Simulation summary

At the PBE level, CoRuMoNb [Pmmm] (biaxial ε$_{∥}$ = +2.4%, (001) plane) shows a lattice constant a of 3.806 Å, a length of lattice vector b of 4.016 Å, a unit cell dimension c of 3.815 Å, a density of 9.934 g/cm3, a mean distance to the closest neighbouring atom of 2.695 Å and a minimum first-shell distance around Co of 2.695 Å.
According to r2SCAN, In$_{2}$Ni$_{3}$Sb$_{2}$ [C2/m] has a lattice constant a of 12.37 Å, a length of lattice vector b of 4.104 Å, a unit cell dimension c of 5.080 Å, a density of 8.542 g/cm3, a mean distance to the closest neighbouring atom of 2.556 Å and a conventional-cell β of 101.8 °.
According to PBE, YSc4InN6 [C2] has a lattice constant a of 5.652 Å, a length of lattice vector b of 9.782 Å, a unit cell dimension c of 5.663 Å, a density of 5.260 g/cm3, a mean distance to the closest neighbouring atom of 2.262 Å and a conventional-cell β of 109.5 °.
According to PBEsol, SnZnMgO$_{4}$ [Imma] (biaxial ε$_{∥}$ = +1%, (001) plane) has a lattice constant a of 6.114 Å, a length of lattice vector b of 6.301 Å, a unit cell dimension c of 8.591 Å, a density of 5.468 g/cm3, a mean distance to the closest neighbouring atom of 2.029 Å and a minimum first-shell distance around Zn of 2.118 Å.
At the PBE level, Ni$_{2}$DySb$_{2}$ [P4/nmm] shows a lattice constant a of 4.398 Å and a unit cell dimension c of 10.05 Å.
According to PBE, Cr$_{4}$LaSi$_{2}$ [Pnnm] has a lattice constant a of 6.873 Å, a length of lattice vector b of 15.71 Å and a unit cell dimension c of 4.066 Å.
According to PBEsol, Al$_{2}$InSc$_{2}$N$_{5}$ [Immm] (at 6 GPa) has a lattice constant a of 3.063 Å, a length of lattice vector b of 4.380 Å, a unit cell dimension c of 15.21 Å, a density of 5.350 g/cm3, a mean distance to the closest neighbouring atom of 2.102 Å and a minimum first-shell distance around N of 2.058 Å.
At the PBEsol level, Ti$_{2}$SnSrO$_{6}$ [P4/mmm] (at 4 GPa) shows a lattice constant a of 3.875 Å, a unit cell dimension c of 7.756 Å, a density of 5.677 g/cm3, a mean distance to the closest neighbouring atom of 2.096 Å, a minimum first-shell distance around Sr of 2.724 Å and a largest Sr–ligand distance in the first coordination shell of 2.740 Å.
At the PBE+U level, NiBi$_{3}$O$_{6}$ [P31c] shows a lattice constant a of 7.822 Å and a unit cell dimension c of 6.171 Å.
At the PBE+D3(BJ) level, SnAsF [P3m1] shows a lattice constant a of 3.979 Å, a unit cell dimension c of 4.684 Å, a density of 5.499 g/cm3 and a mean distance to the closest neighbouring atom of 2.605 Å.
At the PBE+U level, Ni2CrGa3O8 [P1] shows a lattice constant a of 5.954 Å, a length of lattice vector b of 5.988 Å and a unit cell dimension c of 10.34 Å.
In the lab, GeBi2Te4 (hexagonal, R-3m) at ambient pressure shows a = 4.324, c = 41.38 Å and a density of 7.54 g/cm³ (experimental density). At the rev-vdW-DF2 level, GeBi2Te4 [R-3m] (at 3 GPa) shows a lattice constant a of 4.279 Å, a unit cell dimension c of 40.24 Å, a density of 7.814 g/cm3, a mean distance to the closest neighbouring atom of 3.007 Å, a minimum first-shell distance around Te of 2.957 Å and a largest Te–ligand distance in the first coordination shell of 3.217 Å.
Measurements on unstrained NaNbO3 (orthorhombic, Pbcm) find a density of 4.55 g/cm³. According to PBEsol, sodium metaniobate (NaNbO$_{3}$) [Amm2] (-1% axial strain in the [010] direction) has a lattice constant a of 3.917 Å, a length of lattice vector b of 5.539 Å, a unit cell dimension c of 5.675 Å, a density of 4.421 g/cm3, a mean distance to the closest neighbouring atom of 2.012 Å and a minimum first-shell distance around Nb of 1.872 Å.
According to PBEsol, a two-dimensional crystal of germanium(II) selenide (GeSe) has a lattice constant a of 3.945 Å, a length of lattice vector b of 4.049 Å, a mean distance to the closest neighbouring atom of 2.504 Å and an out-of-plane distance between the outermost atoms of 2.648 Å.
According to r2SCAN, SnPdAg$_{2}$ [Pm] (biaxial ε$_{∥}$ = -0.5%, (100) plane) has a lattice constant a of 5.211 Å, a length of lattice vector b of 4.702 Å, a unit cell dimension c of 5.788 Å, a density of 10.33 g/cm3, a mean distance to the closest neighbouring atom of 2.816 Å and a minimum first-shell distance around Sn of 2.785 Å.
At the PBE level, Sr2MgIrO6 [Fm-3m] (-1% biaxial strain in the (111) plane) shows a lattice constant a of 7.923 Å, a density of 6.515 g/cm3, a mean distance to the closest neighbouring atom of 2.116 Å, a minimum first-shell distance around Sr of 2.785 Å, a largest Sr–ligand distance in the first coordination shell of 2.829 Å and a relative change in the (111) interplanar spacing of 0.767 %.
At the r2SCAN level, Mg2YSbO2 [I4/mmm] (at 4 GPa) shows a lattice constant a of 4.083 Å, a unit cell dimension c of 11.37 Å, a density of 5.102 g/cm3, a mean distance to the closest neighbouring atom of 2.273 Å and an average of the 2 shortest interatomic distances from the Y site of 2.323 Å.
At the PBEsol level, Ni$_{3}$PtSiGe$_{3}$ [Pm] (biaxial ε$_{∥}$ = -0.8%, (001) plane) shows a lattice constant a of 5.329 Å, a length of lattice vector b of 3.451 Å, a unit cell dimension c of 5.876 Å, a density of 9.484 g/cm3, a mean distance to the closest neighbouring atom of 2.340 Å and a minimum first-shell distance around Ge of 2.298 Å.
At the PBE level, Ni$_{3}$FePrB [P6/mmm] shows a lattice constant a of 5.115 Å and a unit cell dimension c of 6.999 Å.
At the PBEsol level, Ti$_{3}$ZrO$_{8}$ [Pm] shows a lattice constant a of 6.040 Å, a length of lattice vector b of 3.790 Å, a unit cell dimension c of 9.186 Å, a density of 2.865 g/cm3, a mean distance to the closest neighbouring atom of 1.857 Å and a conventional-cell β of 90.82 °.
Experimentally, CoSi2 (cubic, Fm-3m) at ambient pressure has a = 5.365 Å and a density of 4.9 g/cm³ (298 K). At the r2SCAN level, fluorite-type CoSi2 [Fm-3m] (at 4.5 GPa) shows a lattice constant a of 5.275 Å, a density of 5.207 g/cm3, a mean distance to the closest neighbouring atom of 2.284 Å, a minimum first-shell distance around Co of 2.284 Å, a largest Co–ligand distance in the first coordination shell of 2.284 Å and a volume strain ε$_{V}$ of -2.131 %.
Experimentally, Re3B (Cmcm) has a = 2.89, b = 9.313, c = 7.258 Å (diffraction, on the paper's own axes). Experimentally, unstrained Re3B (orthorhombic, Cmcm) has a density of 19.36 g/cm³ (theoretical density from lattice). At the PBE level, Re$_{3}$B [Cmcm] (+3% axial strain in the [010] direction) shows a lattice constant a of 2.879 Å, a length of lattice vector b of 9.677 Å, a unit cell dimension c of 7.268 Å, a density of 18.68 g/cm3, a mean distance to the closest neighbouring atom of 2.255 Å and a minimum first-shell distance around Re of 2.242 Å.
At the PBE level, BST 50/50 (BaSrTi$_{2}$O$_{6}$) [P4/mmm] (+0.5% axial strain in the [001] direction) shows a lattice constant a of 3.983 Å, a unit cell dimension c of 8.012 Å, a density of 5.443 g/cm3, a mean distance to the closest neighbouring atom of 2.148 Å, a minimum first-shell distance around Ba of 2.817 Å and a largest Ba–ligand distance in the first coordination shell of 2.874 Å.
At the PBE level, InAlPBi [Pmm2] shows a lattice constant a of 4.283 Å, a length of lattice vector b of 4.396 Å, a unit cell dimension c of 6.234 Å, a density of 5.401 g/cm3 and a mean distance to the closest neighbouring atom of 2.579 Å.
At the PBEsol level, BeLiN [P2$_{1}$/c] shows a lattice constant a of 4.516 Å, a length of lattice vector b of 4.714 Å, a unit cell dimension c of 5.792 Å, a density of 1.978 g/cm3, a mean distance to the closest neighbouring atom of 1.768 Å and a conventional-cell β of 125.3 °.
Experimentally, ZrSiO4 (zircon, I41/amd) at ambient pressure has a density of 4.6 g/cm³ (natural zircon sand grains). At the PBEsol level, ZrSiO4 [Cmmm] (at 5 GPa) shows a lattice constant a of 6.334 Å, a length of lattice vector b of 6.501 Å, a unit cell dimension c of 2.942 Å, a density of 5.024 g/cm3, a mean distance to the closest neighbouring atom of 1.840 Å and an average of the 6 shortest interatomic distances from the Zr site of 2.058 Å.
At the LDA level, CuInO2 [P63/mmc] shows a lattice constant a of 3.263 Å, a unit cell dimension c of 11.40 Å, a density of 6.644 g/cm3 and a mean distance to the closest neighbouring atom of 1.890 Å.
According to PBEsol, Hg$_{3}$Cu$_{2}$Pt$_{3}$ [P4mm] has a lattice constant a of 4.059 Å, a unit cell dimension c of 7.876 Å, a density of 16.82 g/cm3, a mean distance to the closest neighbouring atom of 2.720 Å, a minimum first-shell distance around Hg of 2.804 Å and a largest Hg–ligand distance in the first coordination shell of 3.132 Å.
At the PBEsol level, NiPtGeSi [Pmn2$_{1}$] (biaxial ε$_{∥}$ = +1.2%, (001) plane) shows a lattice constant a of 3.536 Å, a length of lattice vector b of 5.581 Å, a unit cell dimension c of 5.776 Å, a density of 10.33 g/cm3, a mean distance to the closest neighbouring atom of 2.404 Å and a minimum first-shell distance around Ni of 2.371 Å.
At the PBE level, hafnium zirconate (HfZrO$_{4}$) [P$\bar{4}$m2] shows a lattice constant a of 3.608 Å, a unit cell dimension c of 5.247 Å, a density of 8.113 g/cm3, a mean distance to the closest neighbouring atom of 2.077 Å, a minimum first-shell distance around Zr of 2.077 Å and a largest Zr–ligand distance in the first coordination shell of 2.077 Å.
At the PBE level, Bi2ScAlO6 [P4/mmm] shows a lattice constant a of 5.521 Å, a unit cell dimension c of 3.977 Å, a density of 8.025 g/cm3 and a mean distance to the closest neighbouring atom of 2.078 Å.
According to PBE, CuAu-ordered AlGaN$_{2}$ (biaxial ε$_{∥}$ = -1%, (001) plane) has a lattice constant a of 3.136 Å, a unit cell dimension c of 4.509 Å, a density of 4.670 g/cm3, a mean distance to the closest neighbouring atom of 1.916 Å, a minimum first-shell distance around N of 1.901 Å and a largest N–ligand distance in the first coordination shell of 1.962 Å.